Simulation summary

UAuSn (#194) | r2SCAN | mean atomic volume 22.1 Å3/atom
Hf4C2SiGe (P-6m2) | r2SCAN+D3(BJ) | mean atomic volume 15.5 Å3/atom
SbAgSe2 (#166) | PET-OMat-S (machine-learned potential) | mean atomic volume 24.2 Å3/atom
YScGe2 (#26) | PBEsol | mean atomic volume 20.4 Å3/atom
MnFe2Co3Ni4 (#25) | SevenNet-0 (machine-learned potential) | mean atomic volume 10.8 Å3/atom
NiZn5 (#38) | SevenNet-l3i5 (machine-learned potential) | mean atomic volume 13.7 Å3/atom
YInGaN3 (P21) | PET-OMat-S+D3(BJ) (machine-learned potential) | mean atomic volume 14.8 Å3/atom
Zr6RuSe2 (#189) | rMS-RPBEl | mean atomic volume 19.9 Å3/atom
TaSn2 (#70) | PBEsol | mean atomic volume 21.8 Å3/atom; vs observed: volume 22.04 Å³/atom (diffraction)
Pt5Cu (#65) | r2SCAN | mean atomic volume 14.8 Å3/atom
Mn2Zr3S8 (#12) | r2SCAN | mean atomic volume 21.7 Å3/atom
Y3ScRh4Te4 (P-43m) | HSE06 | mean atomic volume 22.1 Å3/atom
HgSrO2 (#166) | r2SCAN | mean atomic volume 20.2 Å3/atom; vs observed: HgSrO2 (P3221): volume 20.14 Å³/atom (diffraction)
CaTlSbCl6 (#149) | SevenNet-l3i5 (machine-learned potential) | mean atomic volume 34.2 Å3/atom
VSe2 (#64) | r2SCAN+D3(BJ) | mean atomic volume 20.4 Å3/atom
LiCaAs (#62) | HSE06 | mean atomic volume 20.5 Å3/atom
SrPd5Bi2 (#71) | PBEsol | mean atomic volume 20.8 Å3/atom
Cs3KTa3BiO12 (R-3m) | MACE-MPA-0 (machine-learned potential) | mean atomic volume 14.8 Å3/atom
NaLuS2 (I41/amd) | HSE06 | mean atomic volume 21.4 Å3/atom; vs observed: NaLuS2 (R-3m): volume 21.49 Å³/atom (293 K, diffraction)
PbSi4Ge4C (P1) | HSE06 | mean atomic volume 20.3 Å3/atom
Pd2Ni (Immm) | PBEsol | mean atomic volume 13.3 Å3/atom
Cd2Hg3Se2TeS2 (#6) | mBEEF | mean atomic volume 29.2 Å3/atom
ZrSnPtSe3Te3 (#8) | r2SCAN+D3(BJ) | mean atomic volume 26.8 Å3/atom
BaSeAsPO8 (#8) | SevenNet-0 (machine-learned potential) | mean atomic volume 16.0 Å3/atom